Crystal & Symmetry & Case & experiment & Theory & Remark & Result \\
\hline
ZnCd$_{3}$S$_{3}$Te & P1, no. 1 & In substitutional on Cd (In$_\text{Cd}$) (site 2 of 6), sublattice concentration 1/12 & - & DFT-HSE06 & - & theoretical widest gap in the density of states around E$_{F}$ 1.397 eV; theoretical electronic gap between occupied and empty levels 0.000 eV \\
Cu3Ga3Se2Te4 & C2 & Pb substituting for Cu (site 1 of 3), 1 in 6 & - & DFT-HSE06 & - & theoretical widest gap in the density of states around E$_{F}$ 0.483 eV; theoretical electronic gap between occupied and empty levels 0.000 eV \\
orthorhombic perovskite TiCaO$_{3}$ & - & Pb substitutional on Ti (Pb$_\text{Ti}$), sublattice concentration 1/8 & undoped TiCaO3 (orthorhombic perovskite, Pnma): band gap 3.5 eV & DFT-HSE06 & - & theoretical widest gap in the density of states around E$_{F}$ 3.950 eV; theoretical electronic gap between occupied and empty levels 3.950 eV \\
InGaP2 & P-4m2 & neutral P vacancy (site 4 of 4), 32-atom cell & undoped Ga0.5In0.5P (alloy, F-43m): band gap 1.85 eV (direct) & DFT-HSE06 & doubtful: the cell, or its vacuum, may be too small for this result & theoretical widest gap in the density of states around E$_{F}$ 0.610 eV; theoretical electronic gap between occupied and empty levels 0.000 eV \\
VYO$_{4}$ & C2/c, no. 15 & W substitutional on Y (W$_\text{Y}$), sublattice concentration 1/4 & undoped VYO4 (zircon, I41/amd): band gap 3.8 eV (single crystal, optical absorption and reflectance) & DFT-r2SCAN & - & theoretical widest gap in the density of states around E$_{F}$ 1.516 eV; theoretical electronic gap between occupied and empty levels 0.000 eV \\
Zn$_{5}$HgS$_{3}$Se$_{3}$ & Pmm2, no. 25 & neutral vacancy on the Se sublattice (V$_\text{Se}$) (site 1 of 3), cell size N$_{atoms}$ = 24 & - & PBEsol+D3 & - & theoretical widest gap in the density of states around E$_{F}$ 1.674 eV; theoretical electronic gap between occupied and empty levels 1.674 eV \\
VCs$_{2}$F$_{4}$ & I4/mmm, no. 139 & Cl substitutional on F (Cl$_\text{F}$) (next to 1 V), sublattice concentration 1/20 & - & DD-RSH-CAM & not the ground state & theoretical widest gap in the density of states around E$_{F}$ 6.556 eV; theoretical electronic gap between occupied and empty levels 6.556 eV; total spin magnetic moment of the cell 15 Bohr magnetons; largest local magnetic moment (spin contribution) 2.492 Bohr magnetons \\
ZrTi2GeO8 & Cm & neutral O vacancy (site 3 of 8), 36-atom cell & - & DFT-HSE06 & - & theoretical widest gap in the density of states around E$_{F}$ 2.727 eV; theoretical electronic gap between occupied and empty levels 2.727 eV \\
Ag$_{2}$SrS$_{2}$ & Fddd, no. 70 & K substitutional on Sr (K$_\text{Sr}$), sublattice concentration 1/6 & - & DFT-r2SCAN & - & theoretical widest gap in the density of states around E$_{F}$ 2.394 eV; theoretical electronic gap between occupied and empty levels 0.000 eV \\
LaOAt & - & neutral vacancy on the O sublattice (V$_\text{O}$) in a sheet, cell size N$_{atoms}$ = 24 & - & DFT-HSE06 & - & theoretical widest gap in the density of states around E$_{F}$ 2.421 eV; theoretical electronic gap between occupied and empty levels 1.750 eV \\
Zn$_{10}$S$_{2}$TeSe$_{7}$ & P1, no. 1 & short dopant–dopant distance & - & DFT-PBEsol & - & theoretical widest gap in the density of states around E$_{F}$ 1.261 eV; theoretical electronic gap between occupied and empty levels 1.261 eV \\
Cd2ZnTe3 & P1 & - & - & DSH & - & theoretical widest gap in the density of states around E$_{F}$ 1.716 eV; theoretical electronic gap between occupied and empty levels 1.716 eV \\
ordered AlP$_{0.5}$Sb$_{0.5}$ & I$\bar{4}$2d, no. 122 & Se substitutional on Sb (Se$_\text{Sb}$), sublattice concentration 1/10 & - & DFT-HSE06 & - & theoretical widest gap in the density of states around E$_{F}$ 1.753 eV; theoretical electronic gap between occupied and empty levels 0.000 eV \\
LaSrPSe & R3m, no. 160 & neutral La antisite on the Sr site (La$_\text{Sr}$), cell size N$_{atoms}$ = 28 & - & mBJ & - & theoretical widest gap in the density of states around E$_{F}$ 1.556 eV; theoretical electronic gap between occupied and empty levels 0.000 eV \\
2H ε-GaSe & - & Hf substitutional on Ga (Hf$_\text{Ga}$) (site 1 of 2), sublattice concentration 1/16 & undoped GaSe (P-6m2): band gap 2.03 eV (300 K, quoted from Bube 1960) & HSE06+D3(BJ) & doubtful: a hybrid seldom loses a moment, so this one has probably kept a false state from its start & theoretical widest gap in the density of states around E$_{F}$ 1.482 eV; theoretical electronic gap between occupied and empty levels 0.000 eV; total spin magnetic moment of the cell 0.000 Bohr magnetons; largest local magnetic moment (spin contribution) 0.000 Bohr magnetons \\
tetragonal Br1 Cl3 Rb4 & I4/mmm & potassium substitutional on rubidium (next to 2 Br and 4 Cl), 1-in-16 replacement & - & DFT-HSE06 & - & theoretical widest gap in the density of states around E$_{F}$ 5.817 eV; theoretical electronic gap between occupied and empty levels 5.817 eV \\
orthorhombic BeSiN2 & Pna21 & - & - & DFT-PBEsol & - & theoretical widest gap in the density of states around E$_{F}$ 4.949 eV; theoretical electronic gap between occupied and empty levels 4.949 eV \\
Zn2SSe & Pmc21 & Al substituting for Zn (site 3 of 4), 1 in 16 & - & DFT-r2SCAN & - & theoretical widest gap in the density of states around E$_{F}$ 2.062 eV; theoretical electronic gap between occupied and empty levels 0.000 eV \\
AuRb$_{5}$O$_{2}$Po & P4/mmm, no. 123 & neutral Rb antisite on the Au site (Rb$_\text{Au}$), cell size N$_{atoms}$ = 36 & - & DFT-HSE06 & - & theoretical widest gap in the density of states around E$_{F}$ 1.594 eV; theoretical electronic gap between occupied and empty levels 1.594 eV \\
PdF$_{4}$ & Fdd2, no. 43 & O substitutional on F (O$_\text{F}$) (1-fold site), 3.12% O substitution & - & DFT-HSE06 & doubtful & theoretical widest gap in the density of states around E$_{F}$ 2.241 eV; theoretical electronic gap between occupied and empty levels 2.241 eV; total spin magnetic moment of the cell 1 Bohr magnetons; largest local magnetic moment (spin contribution) 0.886 Bohr magnetons \\
La2ScAlO6 & P21/c & - & - & DFT-HSE06 & - & theoretical widest gap in the density of states around E$_{F}$ 5.911 eV; theoretical electronic gap between occupied and empty levels 5.911 eV \\
orthorhombic NaLi$_2$AsO$_4$ & Pmn2$_1$, orthorhombic & Pt$_\text{Li}$, dopant: Pt, 12.5% & - & HISS & - & theoretical widest gap in the density of states around E$_{F}$ 3.299 eV; theoretical electronic gap between occupied and empty levels 3.299 eV; total spin magnetic moment of the cell 1 Bohr magnetons; largest local magnetic moment (spin contribution) 0.558 Bohr magnetons \\
ZnHg$_{3}$MgTe$_{5}$ & Cm, no. 8 & neutral vacancy on the Te sublattice (V$_\text{Te}$) (site 4 of 5), cell size N$_{atoms}$ = 30 & - & HISS & - & theoretical widest gap in the density of states around E$_{F}$ 0.922 eV; theoretical electronic gap between occupied and empty levels 0.922 eV \\
AlGaB$_{2}$N$_{4}$ & P3m1, no. 156 & Pb substitutional on Ga (Pb$_\text{Ga}$) (site 2 of 2), 12.5% Pb substitution & - & DFT-r2SCAN & - & theoretical widest gap in the density of states around E$_{F}$ 0.875 eV; theoretical electronic gap between occupied and empty levels 0.477 eV \\
VInMg$_{2}$O$_{6}$ & R3, no. 146 & neutral vanadium antisite on the In site, cell size N$_{atoms}$ = 40 & - & DFT-HSE06 & - & theoretical widest gap in the density of states around E$_{F}$ 1.871 eV; theoretical electronic gap between occupied and empty levels 0.000 eV; total spin magnetic moment of the cell 2 Bohr magnetons; largest local magnetic moment (spin contribution) 0.670 Bohr magnetons \\
Al$_{2}$Ga$_{5}$InN$_{8}$ & P$\bar{4}$2m, no. 111 & - & - & DFT-HSE06 & - & theoretical widest gap in the density of states around E$_{F}$ 3.081 eV; theoretical electronic gap between occupied and empty levels 3.081 eV \\
double perovskite TaAlSr$_{2}$O$_{6}$ & - & - & - & DD-r2SCANH & - & theoretical widest gap in the density of states around E$_{F}$ 6.329 eV; theoretical electronic gap between occupied and empty levels 6.329 eV \\
BiLa$_{3}$O$_{6}$ & R$\bar{3}$, no. 148 & Br substitutional on O (Br$_\text{O}$) (site 2 of 2), sublattice concentration 1/24 & - & DFT-HSE06 & - & theoretical widest gap in the density of states around E$_{F}$ 1.697 eV; theoretical electronic gap between occupied and empty levels 1.542 eV; total spin magnetic moment of the cell 1 Bohr magnetons; largest local magnetic moment (spin contribution) 0.134 Bohr magnetons \\
Rb2KCu3As2 & R-3m & neutral K-on-Rb antisite, 32-atom cell & - & DFT-HSE06 & - & theoretical widest gap in the density of states around E$_{F}$ 2.066 eV; theoretical electronic gap between occupied and empty levels 2.066 eV \\
GaAlPAs & P3m1 & - & - & DFT-PBEsol & - & theoretical widest gap in the density of states around E$_{F}$ 1.066 eV; theoretical electronic gap between occupied and empty levels 1.066 eV \\
SnPt2SSe5 & P3m1 & - & - & HSE06+D3(BJ) & - & theoretical widest gap in the density of states around E$_{F}$ 0.545 eV; theoretical electronic gap between occupied and empty levels 0.545 eV \\
BSF & Amm2, no. 38 & - & - & HSE06+D3(BJ) & - & theoretical widest gap in the density of states around E$_{F}$ 3.673 eV; theoretical electronic gap between occupied and empty levels 3.673 eV \\